Formula  Space group  Theory  E$_f$ [eV atom⁻¹]  experiment
OsRuLaSi$_2$  Cmme  r²SCAN  -0.85  -
BeSi$_4$O$_9$  C2  HSE06  -2.90  -
Pt$_2$OsMo$_3$  P4/mmm  r²SCAN  -0.21  -
Mn$_{16}$BeSr$_7$F$_{48}$  Cm  HSE06  -3.23  -
PbHgS2  R-3m  r2SCAN+rVV10  -0.37  -
Pd$_2$O$_3$  Cmmm  r²SCAN  -0.51  -
Zr$_2$ScC$_3$  C2/m  r²SCAN  -0.79  -
CaNbF6  R-3m  r²SCAN  -3.62  -
Sn$_3$Sb$_2$SeI$_4$  R3m  r2SCAN+rVV10  -0.36  -
RuIrSb2Te2  P21  r²SCAN  -0.31  -
BeZn$_2$CdS$_4$  I$\bar{4}$2m  r2SCAN+rVV10  -0.98  -
Ga$_2$InN$_3$  Cmc2$_1$  HSEsol  -0.44  -
InYTlKSe$_4$  P2/m  r²SCAN  -1.31  -
TiO$_2$  C2/m  r2SCANh  -3.34  TiO2 (phase not stated): formation enthalpy = -912 kJ/mol (298 K)
Mg9In2O12  C2/m  r²SCAN  -2.68  -
SiC  Aem2  HSE06  -0.23  SiC (F-43m): formation enthalpy = -73.1 kJ/mol (give or take 0.033, at 298 K)
Ir$_{18}$Ti$_{17}$Si  P4/mmm  r²SCAN  -0.95  -
Cs$_2$SiTe$_3$  C2/m  r2SCAN+rVV10  -0.84  -
La2NiGa2  Cmcm  r²SCAN  -0.57  -
Sn$_2$Cu$_5$  R$\bar{3}$m  r²SCAN  0.10  -
Sc$_5$CuO$_8$  C2  HSE06  -3.31  -
BiAgO$_3$  Im$\bar{3}$  r²SCAN  -0.69  -
BiMn$_5$  P4/nmm  r²SCAN  0.08  -
Ra2Ba2O(O2)3  P4/nmm  HSE06  -1.93  -
Be$_4$Pd$_3$Ni  P4/mmm  r²SCAN  -0.53  -
Ti$_3$ZrPb$_4$O$_{12}$  I4mm  r2SCANh  -2.59  -
Be$_2$Co$_4$NaAs$_2$  P4/mmm  r²SCAN  -0.16  -
TaAlSrO$_5$  C2/c  r²SCAN  -3.32  -
Zr$_5$Y$_2$O$_{13}$  P1  r²SCAN  -3.79  -
BiGaZr$_3$N$_2$  Imm2  r²SCAN  -1.16  -
Rb17Na6InAl8F48  R3m  r²SCAN  -3.39  -
Mo$_3$V$_2$O$_{12}$  Pbcn  r2SCAN+U  -2.12  -